Computed values

* Rb4HgS3 (Cc): DFT-HSE06 computed least direct gap 2.73 eV, computed band gap with spin-orbit coupling 2.73 eV
* Co2 Fe3 (R-3m): DFT-r2SCAN volume 11.5 Å³/atom
* Ce1 Ni1 Sb1 (F-43m): DFT-r2SCAN bulk modulus 83 GPa
* V3MoO6 (R3): r2SCAN+U+rVV10 bulk modulus 220 GPa
* rock-salt GeSe (Fm-3m): HSE06 with spin-orbit coupling excess of the least direct gap over the band gap by HSE06 with spin-orbit coupling 0.00 eV, narrowing of HSE06's band gap by spin-orbit coupling 0.03 eV
* Nb5Ga3 (I4/mcm): DFT-r2SCAN shear modulus 85 GPa, Young's modulus 220 GPa
* Br2 Fe2 O5 Sr3 (I4/mmm): r2SCAN+U+rVV10 volume 16.5 Å³/atom; vs measured: volume = 16.56 Å³/atom (diffraction)
* Ba3 N4 W1 (Pbca): DFT-HSE06 computed least direct gap 2.93 eV
* B1 Cu2 In1 S4 (I-4): AFQMC on cohesion (against r2SCAN) correction by AFQMC to the cohesive energy 0.02 eV per atom
* Co1 Sc5 (Cmcm): DFT-r2SCAN volume 22.2 Å³/atom
* Cu1 Pb1 Y1 (P6₃mc): the RPA on a reaction (on r2SCAN's orbitals) energy given off on taking up solid S by the RPA 2.98 eV per S atom
* Ca3ZnO (Pm-3m), (211) surface: DFT-r2SCAN work function 2.79 eV